Calculated properties

| Formula | Space group | System | Theory | Remark | Result | observed |
|---|---|---|---|---|---|---|
| rhombohedral La4In3 | R-3 | (11-20) slab, 14.6 Å thick layer | r2SCAN | - | specific surface energy 0.8 J/m2 | - |
| monoclinic Sn3O4 | P21/c | Ir-for-Sn substitution (6-fold site), sublattice concentration 1/12 | MACE-MPA-0 (machine-learned potential) | doubtful: it includes the strain energy of another functional's geometry | substitution energy E_sub 3.5 eV | - |
| orthorhombic Y3AlC3 | Pmma | B-for-C substitution (next to 1 Al), sublattice concentration 1/12 | r2SCAN | - | density of electronic states g(E) within roughly 0.4 eV on either side of the Fermi level 0.303 states/eV per atom | - |
| tetragonal MgCuAgGeO4 | I-4 | - | rSCAN | - | density of electronic states g(E) within roughly 0.4 eV on either side of the Fermi level 0.586 states/eV per atom | - |
| HfNb2IrO8 | Cmmm | (010) surface, 10.2 Å film | HSEsol | doubtful: it includes the strain energy of another functional's geometry | specific surface energy 0.8 J/m2 | - |
| Ga7AlN5As3 | P1 | C substituting for N (site 3 of 5), 1 in 10 | HSE06 | doubtful: it includes the strain energy of another functional's geometry | substitution energy E_sub 0.9 eV | - |
| Ca2RuH6 | Fm-3m | (111) surface, 4.1 Å film | HSE06 | - | extent of the slab's atomic coordinates along the surface normal 2.008 angstrom; shortest nearest-neighbor distance 1.715 angstrom | - |
| rhombohedral Cu2Sb3 | R-3c | - | r2SCAN | - | density of electronic states g(E) within roughly 0.2 eV on either side of the Fermi level 0.354 states/eV per atom | - |
| Ti3AlC2 MAX phase | - | Mg-for-Ti substitution (6-fold site), sublattice concentration 1/24 | BEEF-vdW | - | density of electronic states g(E) within roughly 0.4 eV on either side of the Fermi level 0.325 states/eV per atom | - |
| NpRh3 | R-3m | - | PBEsol | - | volume per atom 16 Å^3/atom | NpRh3 (Pm-3m): volume = 16.41 Å³/atom (diffraction) |
| tetragonal MnRh5Cu2 | I4/mmm | - | PBEsol | - | bulk elastic modulus 234 GPa | - |
| tetragonal PtCu2 | I41/amd | (001) slab, 22.3 Å thick layer | HSE06 | - | work function φ 5.3 eV | - |
| tetragonal Hf7NbRh2Zn2 | I4/mmm | pair in the far arrangement | HSE06 | doubtful: it includes the strain energy of another functional's geometry | defect pairing energy (negative when pairing is favourable) -0.003 eV | - |
| orthorhombic HfPd2Cu | Pmmn | (100) slab, 9.1 Å thick layer | HSE06 | - | work function φ 4.4 eV | - |
| rhombohedral TaWS4 | R3m | neutral Ta vacancy, periodic cell with 24 atoms | r²SCAN+D3(BJ) | - | density of electronic states g(E) within roughly 0.4 eV on either side of the Fermi level 0.280 states/eV per atom | - |
| orthorhombic Sr5Bi3O | Fmmm | Sb-for-Bi substitution (9-fold site), sublattice concentration 1/12 | PBEsol | - | substitution energy E_sub -0.4 eV | - |